First-principles data

With HSE06, we obtain for chalcopyrite-type LiPN2 a calculated Eg (direct) of 6.05 eV, a ρ of 2.96 g/cm3 and an energy above the lowest-energy combination of other phases of -210 meV/atom.

With HSE06, we obtain for (HI)(I2) (P-1) a calculated Eg (direct) of 1.74 eV.

Calculations on magnesite (MgCO3) (R-3c) with HSE06 yield a calculated Eg (direct) of 7.69 eV.

Calculations on Ag2SiS3 (P21/c) with HSE06 yield a calculated Eg (direct) of 2.71 eV.

In experiments on Ba3V2O8 (R-3m), the optical gap is 4.0 eV (rhombohedral, fundamental absorption boundary, optical absorption). With HSE06, we obtain for palmierite-type Ba3V2O8 a calculated Eg (direct) of 5.57 eV.

Calculations on F6 Pb1 Ru1 (P-1) with HSE06 yield a calculated Eg (direct) of 2.30 eV.

With HSE06, we obtain for O9 Sr3 Ta2 Zn1 (P-3m1) a calculated Eg (direct) of 5.29 eV.

With HSE06, we obtain for Li1 Sb1 Sr1 (Pnma) a calculated Eg (direct) of 1.20 eV and a calculated Eg^SOC of 1.03 eV.

With HSE06, we obtain for Cl2 S5 Sb4 (Pnma) a calculated Eg (direct) of 2.40 eV.

With HSE06, we obtain for Bi1 Rh1 Zr1 (F-43m) a calculated Eg (direct) of 1.73 eV.

When ZnSnO3 (R-3) is measured, the optical gap is 3.7 eV (at an unstated temperature, by optical absorption). With HSE06, we obtain for ilmenite-type ZnSnO3 a calculated Eg (direct) of 3.44 eV.

Experiment gives Al1 O3 Y1 (Pnma) a density of 5.37 g/cm³ (perovskite, single crystal). Calculations on Al1 O3 Y1 (Pnma) with HSE06 yield a calculated Eg (direct) of 7.46 eV, a calculated Eg^SOC of 7.42 eV, a ρ of 5.37 g/cm3 and an energy above the lowest-energy combination of other phases of 7 meV/atom.

Calculations on B2 Ba2 O6 Sr1 (C2/m) with HSE06 yield a calculated Eg (direct) of 5.33 eV.

With HSE06, we obtain for C2 Li2 O6 Zn1 (R-3) a calculated Eg (direct) of 6.57 eV.

With HSE06, we obtain for Co1 O6 Pt3 (Cmmm) a calculated Eg (direct) of 1.38 eV, a ρ of 11.15 g/cm3 and an energy above the lowest-energy combination of other phases of -38 meV/atom.

With HSE06, we obtain for As3 Cd2 P1 Sn2 (C2) a calculated Eg (direct) of 0.50 eV and a calculated Eg^SOC of 0.44 eV.

Calculations on zircon-type NbBO4 with HSE06 yield a calculated Eg (direct) of 4.32 eV.

Calculations on RbH3P2O6 (P-1) with HSE06 yield a calculated Eg (direct) of 7.53 eV.

Experiment gives RuSi (P213) a band gap of 0.26 eV (electrical transport). Calculations on FeSi-type RuSi (P213) with HSE06 yield a calculated Eg (direct) of 0.83 eV.

Calculations on Ba(BrO3)2·H2O (C2/c) with HSE06 yield a calculated Eg (direct) of 6.10 eV.

In the lab, B4 Ga8 O18 (C2/m) shows a band gap of 4.46 eV (powder, sol-gel synthesis). Calculations on B4 Ga8 O18 (Cm) with HSE06 yield a calculated Eg (direct) of 4.84 eV.

Calculations on Ga2SbP (I-42d) with HSE06 yield a calculated Eg (direct) of 1.61 eV.

With HSE06, we obtain for Ag1 F6 Ge1 (P-1) a calculated Eg (direct) of 3.09 eV.

With HSE06, we obtain for Cl2 O3 Si1 Sr2 (I4/m) a calculated Eg (direct) of 6.69 eV.

With HSE06, we obtain for Ca1 F6 Sn1 (Fm-3m) a calculated Eg (direct) of 8.09 eV.

Calculations on C6H6O8N4 (P-1) with HSE06 yield a calculated Eg (direct) of 4.63 eV.

Calculations on O11 S2 V2 (C2/c) with HSE06 yield a calculated Eg (direct) of 3.64 eV.

Calculations on MgHgZn2S4 (I-42m) with HSE06 yield a calculated Eg (direct) of 2.69 eV and a calculated Eg^SOC of 2.67 eV.

With HSE06, we obtain for O5 Pb3 Ti1 (P21) a calculated Eg (direct) of 3.79 eV.

Calculations on B1 O3 Y1 (Cmcm) with HSE06 yield a calculated Eg (direct) of 7.12 eV.

Calculations on Rh1 Sc1 Te1 (F-43m) with HSE06 yield a calculated Eg (direct) of 1.06 eV.

Calculations on In2 O7 V2 (C2/m) with HSE06 yield a calculated Eg (direct) of 2.52 eV, a ρ of 5.05 g/cm3 and an energy above the lowest-energy combination of other phases of 17 meV/atom.